| Crystal | Space group | Method | Elastic tensor component C<sub>33</sub> [GPa] | Elastic tensor component C<sub>44</sub> [GPa] | Elastic tensor component C<sub>66</sub> [GPa] | expt. |
|---|---|---|---|---|---|---|
| tetragonal trinickel phosphide | - | BEEF-vdW | 260 | 59.7 | 72.2 | - |
| hcp cobalt | P6<sub>3</sub>/mmc | revPBE+D3 | 463 | 112 | 110 | C33 = 358.1 GPa (hcp, single crystal, 298 K, adiabatic), C44 = 75.5 GPa (hcp, single crystal), C66 = 71 GPa (single crystal, ultrasound) |
| AlB2-type chromium diboride | - | BLYP | 385 | 114 | 219 | C33 = 343.3 GPa (single crystal, 300 K, rectangular parallelepiped resonance), C44 = 143.1 GPa (single crystal, 300 K, rectangular parallelepiped resonance), C66 = 233.2 GPa (single crystal, 300 K, rectangular parallelepiped resonance) |
| yttrium dialuminide | Fd-3m | B3LYP | 171 | 54.6 | 54.6 | - |